DFT results

V<sub>3</sub>Pt in Pm-3m / PBE / formation energy from the elements: -0.24 eV/atom
delta-lithium aluminum oxide / r2SCAN / formation energy from the elements: -2.94 eV/atom; vs measured: LiAlO2 (P41212): formation enthalpy -1190 kJ/mol (298 K, Kubaschewski's thermochemical tables)
Mg<sub>7</sub>Ga<sub>4</sub>B<sub>12</sub> in R3m, ISPIN = 1 / r2SCAN / formation energy from the elements: -0.12 eV/atom
Ca<sub>2</sub>MnCoSi<sub>2</sub> in P-4m2 / r2SCAN / formation energy from the elements: -0.45 eV/atom
perovskite-type CeRh<sub>3</sub>B / r2SCAN / formation energy from the elements: -0.80 eV/atom
Si<sub>3</sub>BC<sub>3</sub>P in P3m1 / r2SCAN / formation energy from the elements: -0.27 eV/atom
terbium dialuminide (TbAl<sub>2</sub>) in P6/mmm / r2SCAN / formation energy from the elements: -0.56 eV/atom
ZnSiCl in P-3m1 / r2SCAN+rVV10 / formation energy from the elements: -0.62 eV/atom
ThOSe in P4/nmm / r2SCAN / formation energy from the elements: -3.23 eV/atom
monoclinic cobalt diantimonide / r2SCAN / formation energy from the elements: -0.09 eV/atom; vs measured: formation enthalpy -54 kJ/mol (298 K)
ThZrN<sub>2</sub> in R-3m / r2SCAN / formation energy from the elements: -1.79 eV/atom
K2NiF4-type Cs2CdCl4 in I4/mmm / r2SCAN / formation energy from the elements: -1.95 eV/atom; vs measured: formation enthalpy -1326 kJ/mol, or -1.963 eV/atom (powder, 298.1 K, solution calorimetry)
sodium hexachlorohafnate (Na<sub>2</sub>HfCl<sub>6</sub>) in C2/m / r2SCAN+rVV10 / formation energy from the elements: -1.98 eV/atom; vs measured: Na2HfCl6 (phase not stated): formation enthalpy -1857 kJ/mol (298 K)
Cs<sub>4</sub>Au<sub>7</sub>Sn<sub>2</sub> in R-3m / PBE / formation energy from the elements: -0.38 eV/atom
sodium yttrium sulfide (NaYS<sub>2</sub>) in R-3m / r2SCAN+rVV10 / formation energy from the elements: -2.16 eV/atom
HfCu<sub>2</sub>Si<sub>2</sub> in Cmcm / r2SCAN / formation energy from the elements: -0.36 eV/atom
Pt3CuB in P3m1 / r2SCAN / formation energy from the elements: -0.15 eV/atom
MoN2 in I-42d / r2SCAN+rVV10 / formation energy from the elements: -0.07 eV/atom
CaMgF4 in I41/a / r2SCAN / formation energy from the elements: -3.98 eV/atom
thallium magnesium chloride (TlMgCl<sub>3</sub>) in R-3 / r2SCAN+rVV10 / formation energy from the elements: -1.79 eV/atom
Na<sub>4</sub>BaO<sub>3</sub> in R-3m / r2SCAN / formation energy from the elements: -1.70 eV/atom
potassium hexafluoroprotactinate(V) (KPaF<sub>6</sub>) in Cmme / r2SCAN / formation energy from the elements: -3.90 eV/atom
Ba<sub>3</sub>Nd<sub>8</sub>HgPd<sub>4</sub>O<sub>20</sub> in I4/m / r2SCAN / formation energy from the elements: -2.71 eV/atom
NaCl-type thallium(I) bromide / r2SCAN / formation energy from the elements: -0.97 eV/atom; vs measured: TlBr (Pm-3m): formation enthalpy -173.2 kJ/mol (298.15 K)